Calculated properties

Compound; Space group; System; Method; Remark; Result; lab value
ordered Ga0.8Al0.2As0.8Sb0.2(11-20) slab; No. 160; 8.1 Å thick; optPBE-vdW; doubtful: it includes the strain energy of another functional's geometry; surface energy 0.63 J/m²; -
carbon nitride imide (HC2N3); -; neutral N self-interstitial, 48-atom host supercell, chemical potentials taken from the elemental phases; mBEEF; doubtful: it includes the strain energy of another functional's geometry; defect formation energy 7.53 eV; -
Cs3H2F; No. 71; -; PET-MAD-S 1.6 (machine-learned potential); -; volume 30.1 Å³ per atom; -
Ba2Cu4GeSb3; P-4m2; neutral Cu vacancy (site 1 of 3), 30-atom cell; r2SCAN meta-GGA; -; density of states within about 0.4 eV of the Fermi level 0.382 states/eV per atom; -
ordered Zn0.25Cd0.75Se; No. 215; neutral Cd-on-Zn antisite, supercell of 32 atoms; r2SCAN meta-GGA; -; "mean outward shift of the defect site's first shell of neighbours 0.169 Å; largest shift of a host atom 0.169 Å"; -
intermetallic BaBi5(100) slab; No. 71; 7.6 Å thick; DFT (PBEsol); doubtful: the cell's symmetry or starting geometry may have kept it from a lower structure; work function 3.80 eV; -
calcium dioxide(001) slab; No. 71; 6.8 Å thick; r2SCAN meta-GGA; -; theoretical smallest direct gap 2.453 eV; -
potassium silver carbide KAgC2; No. 123; neutral Ag vacancy, 32-atom host supercell, chemical potentials taken from the elemental phases; DFT (PBEsol); -; defect formation energy 3.24 eV; -
α-dicobalt silicide; -; -; r2SCAN meta-GGA; doubtful; volume 10.4 Å³ per atom; volume = 10.89 Å³/atom (diffraction)
Sn5Ge4Si3; No. 8; Sn-site Bi (next to 1 Ge and 3 Sn), 1/15 substitution; r2SCAN+rVV10+SOC; doubtful: it includes the strain energy of another functional's geometry; substitution energy 0.76 eV; -
magnesium iron tantalum oxide Mg2FeTaO6; No. 146; Fe-site Ru, 1/4 substitution; r2SCAN meta-GGA; not the ground state; "net spin moment of the cell 16 μB; largest spin moment on one atom 3.988 μB"; -
HfPdZn4; P6/mmm; neutral N interstitial, 36-atom cell; DFT-LDA; -; density of states within about 0.4 eV of the Fermi level 0.336 states/eV per atom; -
cobalt silicide Co3Si; No. 140; Si-site Zn, 1/8 substitution; DFT (PBEsol); -; "lattice constant a 4.800 Å; lattice constant c 7.247 Å; mean distance from the doped site to its 8 nearest neighbours 2.401 Å; change in volume per atom 1.536 %"; -
intermetallic RhCu2Zn5; No. 12; neutral Zn vacancy (next to 4 Cu, 2 Rh and 6 Zn), supercell of 32 atoms; DFT-LDA; -; density of states within about 0.4 eV of the Fermi level 0.286 states/eV per atom; -
indium gallium aluminum arsenide In4GaAl2As7; No. 160; neutral In self-interstitial, 42-atom host supercell, chemical potentials taken from the elemental phases; r2SCAN meta-GGA; doubtful; defect formation energy 2.60 eV; -
calcium tungsten oxide; No. 88; Ca-site Ru, 10% Ru-doped; DFT (PBEsol); -; theoretical gap between filled and empty levels 0.440 eV; -